Calculated properties

A Pb-for-Sn substitution in a sheet of SnPS₃ (1/6 substitution) was studied in HSE06@PBE, where its E_vac − E_CBM equals 3.9 eV.

Within r²SCAN, a Ti-for-Nb substitution (site 1 of 2) in ordered K₀.₅Li₀.₅NbO₃ (C2, No. 5) (1/6 substitution) is found to have a substitution energy E_sub of 1.2 eV.

Within GGA-PBE, the (112̄0) BaAg₂S₂ surface (P3̄m1, No. 164) (film thickness 6.5 Å) is found to have an ionization potential of 3.9 eV.

Within DFT-LDA, ordered Hg₀.₂₅Zn₀.₇₅S₀.₅Te₀.₅ (Cm, No. 8) is found to have a calculated HOMO-LUMO gap of 0.000 eV.

Within SevenNet-l3i5 (machine-learned potential), the (112̄0) ordered Mg₀.₂₅Cd₀.₇₅S₀.₂₅Se₀.₇₅ surface (R3m, No. 160) (film thickness 6.4 Å) is found to have a surface energy per unit area of 0.4 J/m^2.

Within GGA-PBEsol, the (110) ordered Hf₀.₅Ti₀.₅O₂ surface (I4₁/amd, No. 141) (film thickness 4.8 Å) is found to have an avg. NN distance r_NN of 1.875 Å, a film thickness measured between the outermost atomic centers of 4.386 Å and a min. internuclear distance of 1.825 Å.

Within GGA-PBE, the (010) Au₃In₂Sb surface (C2/m, No. 12) (film thickness 5.2 Å) is found to have a work function of 4.3 eV.

A P-for-Se substitution in ordered InTe₀.₅Se₀.₂₅S₀.₂₅ (P3m1, No. 156) (1/4 substitution) was studied in PBE+D3(BJ), where its a equals 4.141 Å, its c-axis lattice parameter equals 16.47 Å, its mean dopant–neighbour distance over the 3 closest atoms equals 2.547 Å and its relative change in volume per atom equals -1.587 %.

In₃Ga₃As₂PSb₃ (Pm, No. 6) was studied in GGA-PBEsol, where its average distance d_avg from As to the 4 nearest atoms equals 2.583 Å and its average distance d_avg from P to the 4 nearest atoms equals 2.501 Å.

Within GGA-PBEsol, a (110) film of AgCuNiSn (ca. 9 Å thick, outermost tin exchanged for indium) is found to have a work function of 4.5 eV.

Pb substituting for Sb (site 3 of 3) in BiSb3S3Te3 (Cm) (1 in 9) was studied in PBE+D3(BJ), where its a equals 7.098 Å, its cell parameter along the b axis equals 4.118 Å, its c-axis lattice parameter equals 19.31 Å, its mean dopant–neighbour distance over the 3 closest atoms equals 2.945 Å and its relative change in volume per atom equals 0.404 %.

Within r²SCAN, LiLaIn₃Ga₃ (P4̄m2, No. 115) is found to have a mean atomic volume of 22 Å^3/atom.

A neutral O vacancy (4-fold site) in M-YNbO₄ (24 atoms/cell) was studied in r²SCAN, where its calculated widest DOS gap near the Fermi level E_F equals 2.695 eV and its calculated HOMO-LUMO gap equals 1.175 eV. When undoped YNbO4 (C2/c) is measured, the band gap is 4.1 eV (powder, absorption edge and luminescence excitation).

Cu₇Zn (P2/m, No. 10) was studied in r²SCAN+rVV10, where its average DOS within approximately ±0.4 eV of the Fermi level equals 0.294 states/eV per atom.

MnTiAsSb (P3m1) was studied in GGA-PBE, where its average DOS within approximately ±0.2 eV of the Fermi level equals 0.689 states/eV per atom, its average Fermi velocity equals 3.116 10⁵ m/s, its near-E_F spin polarization equals 9.45 % and its largest on-site spin moment equals 3.045 Bohr magnetons.

the (111) Mg₂Si surface (Fm3̄m, No. 225) (film thickness 11.0 Å) was studied in RPBE (remark: doubtful: it includes the strain energy of another functional's geometry), where its surface energy per unit area equals 0.5 J/m^2.

Within DFT-LDA, the (100) surface of RuSeTe (Pmn21) (3.9 Å film) (remark: doubtful: it includes the strain energy of another functional's geometry) is found to have a surface energy per unit area of 1.2 J/m^2.

Within MACE-MPA-0+D3(BJ) (machine-learned potential), the (010) Ti₂N₂O surface (Cmc2₁, No. 36) (film thickness 6.0 Å) is found to have a surface energy per unit area of 1.5 J/m^2.

Within AM05, the (001) FeSi-type RuSi surface (P2₁3, No. 198) (film thickness 9.4 Å) (remark: doubtful: it includes the strain energy of another functional's geometry) is found to have a surface energy per unit area of 2.4 J/m^2.

Within GGA-PBE, a (101) film of MnGa (about 9 Å thick ({111} on the underlying cubic axes), with Hg for the outermost Ga) is found to have a net spin moment of 1.6 μB/atom.

A sheet of tetradymite-type Sb2SeTe2 (R-3m) (2 layers) was studied in HSEsol, where its calculated VBM–CBM gap equals 0.6 eV. Experimentally, bulk Sb2SeTe2 (R-3m) has a band gap of 0.34 eV (296 K, optical transmission).

A F-for-O substitution in Sr₂MgReO₆ (Fm3̄m, No. 225) (1/24 substitution) was studied in r²SCAN (remark: doubtful: it includes the strain energy of another functional's geometry), where its substitution energy E_sub equals -0.7 eV.

Within MACE-MPA-0 (machine-learned potential), YVO4 (I41/amd) is found to have a mean atomic volume of 14 Å^3/atom. In experiments on it, the volume is 13.28 Å³/atom (diffraction).

the (100) Sn surface (Imma, No. 74) (film thickness 14.4 Å) was studied in GGA-PBE, where its work function equals 4.1 eV. When Sn (I41/amd) is measured, the work function is 4.4 eV ((100) face).

the (001) PtPd₂ surface (I4/mmm, No. 139) (film thickness 17.8 Å) was studied in r²SCAN, where its work function equals 5.0 eV.

A Pb-for-In substitution in CaIn₂ (Cmcm, No. 63) (6.25% Pb-doped, under +1% (101̄0) epitaxial strain) was studied in GGA-PBEsol, where its a equals 4.923 Å, its cell parameter along the b axis equals 8.467 Å, its c-axis lattice parameter equals 7.714 Å, its mean dopant–neighbour distance over the 10 closest atoms equals 3.298 Å and its relative change in volume per atom equals 0.887 %.

The (010) surface of marcasite FeTe2 (Pnnm) (6.2 Å film) was studied in GGA-PBEsol, where its work function equals 4.8 eV.

tausonite (SrTiO₃) was studied in HSE, where its calculated VBM–CBM gap equals 3.3 eV. As measured, it has a band gap of 3.3 eV (cubic perovskite, indirect, approximate).

CuAg2TeS3I (Cm) was studied in GGA-PBE, where its density equals 5.155 g/cm^3, its avg. NN distance r_NN equals 2.445 Å, its a equals 8.990 Å, its cell parameter along the b axis equals 7.619 Å, its c-axis lattice parameter equals 5.945 Å and its lattice angle β of the conventional cell equals 94.59 deg.

Within r²SCAN+rVV10, the (112̄0) C₂Si surface (P3m1, No. 156) (film thickness 5.9 Å) is found to have a surface energy per unit area of 1.8 J/m^2.

phenacite-type Ge₃N₄ was studied in GGA-PBE, where its calculated widest DOS gap near the Fermi level E_F equals 2.002 eV and its calculated HOMO-LUMO gap equals 2.002 eV.

Within GGA-PBE, a neutral Al vacancy in alpha-LiAlO₂ (R3̄m, No. 166) (relative to the pure elements, supercell of 64 atoms) (remark: doubtful: it includes the strain energy of another functional's geometry) is found to have a formation energy E_f of 11.4 eV.